compound	space group	functional	remark	B0 [GPa]	experiment
Hf₃SnGe₂Si₂O₁₆	P1	MACE-MPA-0 (machine-learned potential)	-	14	-
Ti₄Ni₄SiGe₃	P4̄3m	PBEsol	-	163	-
HfZr5N6O3	Cm	MACE-MPA-0+D3(BJ) (machine-learned potential)	-	204	-
AlGa₂As₂Sb	P1	PET-OMat-S+D3(BJ) (machine-learned potential)	-	62	-
Bi₄SSe₅	C2/m	LDA	-	46	-
alpha-Ga2O3	R-3c	PBE	-	200	bulk modulus 220 GPa (powder, synchrotron X-ray diffraction in a diamond-anvil cell)
C	Fd-3m	r2SCAN	-	451	bulk modulus 442 GPa (diamond, isothermal)
AuCoAs₂	P3̄m1	PBE	-	110	-
Hf₂Ti₂C₃N	R3̄m	PET-OMAD-S (machine-learned potential)	-	242	-
Mg2CdZnS4	Pm	MACE-MPA-0 (machine-learned potential)	-	57	-
Rh₂CoCu₃Ni₂	Fmm2	PET-OMat-S (machine-learned potential)	-	166	-
PbSi₄C₅	R3m	PET-OMat-S (machine-learned potential)	-	170	-
Pb₄TeS₃	Pm3̄m	PBEsol	-	56	-
CdHgZnTe₃	Imm2	MACE-MPA-0 (machine-learned potential)	-	38	-
Cu₇Ni₅Al₄	P4̄3m	EAM (force field)	-	106	-
WMo2ReSe8	Imm2	GFN1-xTB (tight binding)	doubtful: it relaxed to a cell whose proportions differ from the given one's by over 8%	43	-